{"formula": "trigonal BaSi₂", "sg": "P3̄m1, trigonal", "xc": "DFT-PBEsol", "resistivity of a square wire of width 8 nm at 300 K [μΩ-cm]": 45.2}
{"formula": "AlBaGeH", "sg": "P3m1, trigonal", "xc": "r²SCAN+rVV10 with independent particles and HSE06's gap, where absorption reaches 1 per μm", "remark": "by direct transitions alone, 0.43 eV above the indirect gap", "absorption onset (α = 1 μm⁻¹) [eV]": 1.64}
{"formula": "BiSeI", "sg": "P2/m, monoclinic", "xc": "r²SCAN+rVV10", "formation enthalpy [eV/atom]": -0.4, "lab value": "BiSeI (Pnma): formation enthalpy = -103 kJ/mol, or -0.355 eV per atom (at 298 K, by electromotive force measurements)"}
{"formula": "Li3Ca2Cl7", "sg": "P-1", "xc": "DFT-HSE06", "calculated E_g (direct) [eV]": 7.21}
{"formula": "FeLu₆Sb₂", "sg": "P6̄2m, hexagonal", "xc": "DFT-PBEsol", "mass density [g/cm³]": 10.44, "D(E_F) [per eV per atom]": 0.89}
{"formula": "LiSi6As3", "sg": "Cc", "case": "temperature: 300, grain: 50", "xc": "Boltzmann equation in PET-MAD, on a structure that the potential relaxed and DFT didn't", "mean lattice thermal conductivity κ_L at 300 K (BTE, machine learning potential) [W m-1 K-1]": 16.17, "direction-averaged LTC in the isotopically pure limit at 300 K (MLP-based phonon BTE) [W m-1 K-1]": 16.31, "mean relative phonon linewidth at 300 K (BTE, machine-learning potential) [%]": 0.5, "wave-like tunneling fraction of κ_L at 300 K from the Boltzmann transport equation with a machine learning potential [%]": 1, "four-phonon scattering fraction for heat-carrying phonons at 300 K (BTE, MLIP) [%]": 7, "thermal-conductivity-weighted median phonon mean free path at 300 K from the BTE with a machine-learning interatomic potential [nm]": 238.8}
{"formula": "Pb4SCl6", "sg": "Imm2", "xc": "r²SCAN+rVV10", "magnetization M [μB/atom]": 0.0}
{"formula": "Ca2PtO4", "sg": "Cmmm", "xc": "DFT-r2SCAN", "mass density [g/cm³]": 5.58, "formation energy with respect to competing phases [meV atom⁻¹]": 6, "cohesive energy [eV/atom]": 5.24}